Computed values

Q: What does DFT-HSE06 give for SiO₂ [C2/m]?
A: The calculated VBM–CBM gap is 7.65 eV.
In experiments on SiO2 (quartz, P3121), the band gap is 9.0 eV (approximate).

Q: What does DD-RSH-CAM give for wurtzite BP?
A: The calculated VBM–CBM gap is 1.75 eV.
When BP (adamantine, F-43m) is measured, the band gap is 2.0 eV (300 K).

Q: What does r2SCAN+rVV10 give for mullite-type Bi₂Ga₄O₉?
A: The calculated VBM–CBM gap is 3.34 eV.
Experimentally, it has a band gap of 2.75 eV (powder).

Q: What does DFT-HSE06 give for SrTiN₂ [P4/nmm]?
A: The calculated VBM–CBM gap is 1.96 eV.
As measured, it has a band gap of 1.63 eV (polycrystal, optical absorption edge).

Q: What does DFT-HSE06 give for Na₃AlH₆ [P2₁/c]?
A: The calculated VBM–CBM gap is 4.00 eV.

Q: What does DFT-HSE06 give for Zn₃MnS₄ [P3m1]?
A: The calculated VBM–CBM gap is 3.44 eV.

Task: estimate the optB86b-vdW result for CuSn₂As₃ [Cc].
Answer: calculated VBM–CBM gap 0.00 eV